Calculated properties

[PBE] AgGa (Cmmm, no. 65): density of states within about 0.2 eV of the Fermi level = 0.310 states/eV per atom, mean Fermi velocity = 11.14 10⁵ m/s
[PET-MAD-S 1.6 (machine-learned potential)] LaSc4Al2N7 (I4mm, no. 107) (remark: without LO-TO splitting): highest zone-center phonon = 775 cm-1
[PET-OMat-S (machine-learned potential)] NiCu5 (P4/mmm, no. 123), +1% uniaxial strain along [100]: energy relative to the unstrained cell = 0.501 meV/atom, uniaxial stress, positive in tension = 1.324 GPa
[GLLB-SC] zirconium germanate (ZrGeO4) (P-4m2, no. 115), at 3 GPa: electron effective mass = 0.33 m_e
[PBE] Fe3CoS2Se2 (Pm, no. 6): density of states within about 0.2 eV of the Fermi level = 0.755 states/eV per atom
[PBEsol] BaTi2HfO6 (R32, no. 155), at 9 GPa: change in volume = -5.085 %
[HSE06@PBE] CdAs (Pbca) (remark: doubtful: the step to a band edge, which was taken from another method's bands, may not hold here): theoretical band gap = 0.5 eV
[PBEsol] Li16Ta2P8O (R-3): electron effective mass = 0.54 m_e
[PBEsol] Na3AsS4 (I-43m), on the lattice of Na3PS4: static dielectric constant = 11
[PBEsol] In2AlAsSb2 (P3m1, no. 156), +1% biaxial strain in the (0001) plane: energy relative to the unstrained cell = 1.929 meV/atom, mean in-plane stress, positive in tension = 0.995 GPa
[PBE] Pd3Cu3Sn2 (R-3m, no. 166), on the lattice of Ni3Cu3Sn2: density of states within about 0.2 eV of the Fermi level = 0.319 states/eV per atom
[PBEsol] NbVMoO8 (Cm, no. 8), +1% uniaxial strain along [001]: volume = 13 Å³/atom
[PBE] TlTi5Se8 (C2/m, no. 12), at 3 GPa: density of states within about 0.4 eV of the Fermi level = 0.674 states/eV per atom
[EAM (force field)] Pt2CuAl6 (I4/mmm, no. 139), +1.5% biaxial strain in the (001) plane, other dimensions held: energy relative to the unstrained cell = 4.192 meV/atom, mean in-plane stress, positive in tension = 2.494 GPa
[PBE] PbSnO2 (R3m, no. 160), -3% biaxial strain in the (0001) plane: lattice constant a = 3.684 Å, lattice constant c = 18.83 Å, density = 8.058 g/cm³, mean distance to the nearest neighbour = 2.226 Å, shortest distance from Pb to its first shell of neighbours = 2.398 Å, longest distance from Pb to its first shell of neighbours = 2.398 Å
[r2SCAN+rVV10] InGaSb2 (P3m1): formation energy = -0.2 eV/atom
[PBEsol] NbCrSe2 (P-6m2, no. 187), +2% biaxial strain in the (10-10) plane (remark: not the ground state; doubtful): density of states within about 0.2 eV of the Fermi level = 0.426 states/eV per atom, mean Fermi velocity = 3.208 10⁵ m/s, largest spin moment on one atom = 3.498 μB, energy relative to the unstrained cell = 11.06 meV/atom
[r2SCAN] B1 hafnium nitride: formation energy = -1.9 eV/atom [lab value: formation enthalpy -373.6 kJ/mol, or -1.936 eV/atom (298 K, Kubaschewski thermochemical tables)]
[PBEsol] GaScAlN3 (Imm2, no. 44): theoretical band gap = 1.6 eV
[PBE+D3(BJ)] Ga2TeSe (P-6m2, no. 187): volume = 27 Å³/atom
[PBE] In2GaFeTe6 (P-6m2): magnetic moment = 0.3 μB/atom
[LDA] In8Se3S (P3m1, no. 156): density of states within about 0.4 eV of the Fermi level = 0.321 states/eV per atom
[PBE] rutile-type calcium bromide (P42/mnm, no. 136): volume = 34 Å³/atom [lab value: CaBr2 (Pnnm): volume 32.74 Å³/atom (diffraction)]
[PET-OMat-S (machine-learned potential)] AgCuS (Cmcm), +3% biaxial strain in the (001) plane: volume = 20 Å³/atom [lab value: unstrained AgCuS (Cmcm): volume 18.00 Å³/atom (diffraction)]